Calculated properties

* Nb$_3$Sb [Pm$\bar{3}$n]: PBEsol theoretical density 9.260 g/cm^3, average nearest-neighbor distance ⟨d$_{NN}$⟩ 2.696 Å, lattice constant a 5.237 Å, mean bond length between the Sb site and its 12 nearest neighbours 2.928 Å; vs observed: density = 8.83 g/cm³ (β-W), a = 5.262 Å (A15)
* Ta$_2$AlB$_6$ [R$\bar{3}$m]: revPBE average DOS within approximately ±0.4 eV of the Fermi level 0.262 states/eV per atom
* GaAl2P2As [I-4m2]: PBEsol mean atomic volume 21.1 A^3/atom
* rock-salt ZrC [Fm-3m]: PBEsol compression modulus 237 GPa; vs observed: bulk modulus = 220 GPa (single crystal, 298 K)
* KLiTe [P4/nmm], -1% strain applied along the [001] axis: PBEsol lattice constant a 4.789 Å, c-axis length 7.570 Å, theoretical density 3.322 g/cm^3, average nearest-neighbor distance ⟨d$_{NN}$⟩ 3.051 Å, shortest center-to-vertex distance in the Li coordination polyhedron 2.834 Å, longest Li–X distance (X = first-shell neighbor) 2.834 Å; vs observed: unstrained KLiTe (P4/nmm): a = 4.839, c = 7.717 Å (diffraction)
* antifluorite Li$_2$Se, pressurized to 3 GPa: r2SCAN+D4 CBM effective mass 0.36 m_0
* hcp Li [P6$_3$/mmc]: LAK mean atomic volume 21.0 A^3/atom; vs observed: volume = 21.34 Å³/atom (78 K, diffraction)
* fluorite-type VH$_2$: PBEsol lattice constant a 4.164 Å, theoretical density 4.872 g/cm^3, average nearest-neighbor distance ⟨d$_{NN}$⟩ 1.803 Å, shortest center-to-vertex distance in the H coordination polyhedron 1.803 Å, longest H–X distance (X = first-shell neighbor) 1.803 Å; vs observed: a = 4.271 Å (fcc), density = 4.51 g/cm³